Calculated properties

Ga₅Al₃P₈ in Amm2, uniaxial strain ∥ [001]: -3%; DFT-HSE06; computed band gap 1.98 eV
C40 TaSi2 in P6422, +1% uniaxial strain along [11-20]; DFT-HSE06; computed band gap 0.00 eV [experiment: unstrained TaSi2 (P6422): band gap 0 eV (a metal, no gap)]
BiS2 in C2/c; r²SCAN+rVV10; computed band gap 0.78 eV [experiment: BiS2 (C2/m): optical gap 1.1 eV (at an unstated temperature, by UV-Vis-NIR spectroscopy)]
Ga₂Al₄P₅As in Cm, +3% (001) biaxial strain, out-of-plane dimension fixed; DFT-r2SCAN; computed band gap 1.77 eV
C₁₂H₈AgN₅O₃ in C2; DFT (LDA); computed band gap 1.47 eV
C₁₈H₄F₄N₄S₄ in P-1, pressure: 4.5 GPa; PBEsol+D3(BJ); computed band gap 0.84 eV
Hf₂Ge in I4/mcm, uniaxial strain ∥ [001]: +1.5%; HSE12s+SOC; computed band gap 0.00 eV [experiment: unstrained Hf2Ge (I4/mcm): band gap 0 eV (metallic, no gap)]
Zn2Ga3AlO8 in R-3m, +5.4% shear strain between [1-100] and [0001]; HSE06@PBE; computed band gap 4.59 eV
Pb2AlGaSn2H2 in P3m1; DFT-HSE06; computed band gap 0.00 eV
GaB₃N₂As₂ in P-6m2; DFT-HSE06; computed band gap 0.00 eV
CuNbS₃ in C2/m; DFT-PBEsol; computed band gap 0.00 eV
TaVSSe₃ in P3m1; LDA (VWN); computed band gap 0.00 eV
La₂Pd₃ZnSb₄ in P-4m2, at the lattice parameters of La₂Ni₃ZnSb₄; DFT-PBEsol; computed band gap 0.00 eV
K₃TaSeTe₃ in R3m, uniaxial strain ∥ [0001]: -1%; revM11; computed band gap 6.29 eV
Hf₆Sn₂As in P-62m; HISS+SOC; computed band gap 0.00 eV
CoAu₅In₂ in Pmm2; DFT-PBEsol; computed band gap 0.00 eV